Crystal & Symmetry & System & expt. & Functional & Atomic volume [Å³ per atom] \\
\hline
VWS4 & No. 164 & - & - & PBE+D3(BJ) & 16.9 \\
AlGaO$_3$ & R3c, #161 & - & - & SevenNet-l3i5 (machine-learned potential) & 9.4 \\
Ge$_2$Sn & Imm2, #44 & - & - & GGA-PBE & 27.8 \\
Ag2HgI4 & I-4 & - & volume = 36.01 Å³/atom (diffraction) & GGA-PBEsol & 35.9 \\
CdGa$_2$O$_4$ & Cc, #9 & - & - & GGA-PBE & 14.1 \\
KAg$_2$SbS$_4$ & I-42m, #121 & - & volume = 25.01 Å³/atom (diffraction) & PET-OMAD-S (machine-learned potential) & 24.8 \\
Na$_2$Hf$_2$O$_5$ & P4/mmm, #123 & - & - & DFT-LDA & 13.4 \\
CoNi$_3$B$_2$ & Fmm2, #42 & +2% uniaxial strain parallel to [001] & - & GGA-PBEsol & 8.5 \\
RuAl$_2$ & I4/mmm, #139 & -0.5% equibiaxial strain in (001) & - & GGA-PBEsol & 13.7 \\
HfGe$_2$Si$_3$N$_8$ & Cm, #8 & +2.4% uniaxial strain parallel to [001] & - & PET-OMat-S (machine-learned potential) & 10.1 \\
Ba$_2$RuNbO$_6$ & P4/mmm, #123 & - & - & GGA-PBEsol & 13.1 \\
TiZrO4 & R-3m & at 9 GPa & - & GGA-PBE & 9.9 \\
ordered Si$_{0.5}$Ge$_{0.5}$ & P-3m1, #164 & - & - & Tersoff (force field) & 21.3 \\
ordered Sn$_{0.25}$Ge$_{0.75}$O$_2$ & Cmmm, #65 & -3% uniaxial strain parallel to [001] & - & GGA-PBE & 10.4 \\
Sn2Al5 & I4/mmm & - & - & GGA-PBE & 20.4 \\
Au2GeP2 & Cmcm & - & - & MACE-MPA-0 (machine-learned potential) & 20.1 \\
TiO$_2$ & P3$_2$21, #154 & - & TiO2 (P42/mnm): volume = 10.41 Å³/atom (diffraction) & GGA-PBEsol & 19.7 \\
MnFe$_2$Pt$_3$Ni$_6$ & Pmm2, #25 & - & - & SevenNet-l3i5 (machine-learned potential) & 12.4 \\
β-Sn$_3$N$_4$ & - & - & - & GGA-PBE & 17.2 \\
Li$_5$TaO$_5$ & C2/m, #12 & -0.75% uniaxial strain parallel to [100] & - & rVV10 & 9.9 \\
BP & R3m, #160 & - & BP (F-43m): volume = 11.77 Å³/atom (diffraction) & DFT-LDA & 15.4 \\
HfWC & P3m1, #156 & - & - & GGA-PBEsol & 13.8 \\
Sr$_2$OF$_2$ & Cmmm, #65 & - & - & SevenNet-l3i5 (machine-learned potential) & 17.7 \\
CSi5N8 & I-4 & -1% uniaxial strain along [001] & - & GGA-PBEsol & 8.9 \\